{"formula": "Sn3Si4C3Ge4", "sg": "R3m", "case": "at 6 gigapascals", "xc": "r²SCAN+rVV10", "a-axis lattice constant [angstrom]": 3.215, "c [angstrom]": 79.44, "theoretical density [g cm⁻³]": 5.570, "⟨dNN⟩ [angstrom]": 2.180, "shortest Ge–neighbor distance in the first coordination shell [angstrom]": 2.321, "largest Ge–ligand distance in the first coordination shell [angstrom]": 2.642}
{"formula": "Cd5S4Se", "sg": "R3m", "xc": "PBE", "a-axis lattice constant [angstrom]": 4.227, "c [angstrom]": 51.83, "theoretical density [g cm⁻³]": 4.779, "⟨dNN⟩ [angstrom]": 2.575}
{"formula": "MgAg2", "sg": "Immm", "case": "-1.5% uniaxial strain along [001]", "xc": "LDA", "largest Mg–ligand distance in the first coordination shell [angstrom]": 3.023, "mean lateral strain ε_lat [%]": 0.572}
{"formula": "HfSn3O8", "sg": "Pmmm", "case": "+2.25% shear strain between [100] and [001]", "xc": "GLLB-SC", "me* [m0]": 0.31}
{"formula": "rock-salt vanadium carbide", "case": "(001)-plane biaxial strain: -2%", "xc": "PET-OMat-S (machine-learned potential)", "average volume per atom [Å^3/atom]": 9, "measured": "unstrained VC (Fm-3m): volume = 9.14 Å³/atom (diffraction)"}
{"formula": "CaWO4", "sg": "I41/amd", "xc": "HSE06@PBE", "computed band gap Eg [eV]": 6.2}
{"formula": "InGaNSb", "sg": "P3m1", "case": "(0001)-plane biaxial strain: +0.5%", "xc": "r²SCAN", "DOS within ~0.2 eV of EF [states/eV per atom]": 0.185}
{"formula": "RhPt", "sg": "P4/mmm", "xc": "PBEsol", "computed band gap Eg [eV]": 0.0}
{"formula": "Gd5Ge2Si", "sg": "Cmcm", "xc": "PBE+U", "net magnetic moment μ [μ_B/atom]": 4.7}
{"formula": "NbSiC2", "sg": "P6_3mc", "xc": "PET-MAD-S 1.6 (machine-learned potential)", "remark": "without LO-TO splitting", "highest phonon wavenumber at q = 0 (without LO–TO splitting) [cm-1]": 773}
{"formula": "hcp thulium", "case": "(0001)-plane biaxial strain: -3%", "xc": "PBE", "remark": "doubtful: the result may have an error that comes from the set-up or the analysis", "DOS within ~0.2 eV of EF [states/eV per atom]": 10.28, "average vF [10⁵ m/s]": 0.381, "spin polarisation near the Fermi level [%]": -92.97}
{"formula": "ordered Ga1.5Al0.5O3", "sg": "Cm", "case": "(010)-plane biaxial strain: -1.5%", "xc": "PBEsol", "strain energy [meV atom⁻¹]": 5.622, "average in-plane stress (tensile positive) [GPa]": -5.546}
{"formula": "Ta3Al", "sg": "Pm-3n", "xc": "PBEsol", "theoretical density [g cm⁻³]": 13.85, "⟨dNN⟩ [angstrom]": 2.651, "a-axis lattice constant [angstrom]": 5.151, "mean bond length between the Ta site and its 14 nearest neighbours [angstrom]": 2.993}
{"formula": "Sr2TiNbO6", "sg": "P4/mmm", "xc": "PW91", "average volume per atom [Å^3/atom]": 13}
{"formula": "ordered Hf0.5Ti0.5S2", "sg": "P-3m1", "case": "uniaxial strain ε = +2.4% along [0001]", "xc": "optB88-vdW", "remark": "without LO-TO splitting", "highest phonon wavenumber at q = 0 (without LO–TO splitting) [cm-1]": 351}
{"formula": "Sc2AlN3", "sg": "P-3m1", "case": "uniaxial strain ε = -1% along [11-20]", "xc": "r²SCAN", "strain energy [meV atom⁻¹]": 1.286, "uniaxial stress (tension positive) [GPa]": -4.019}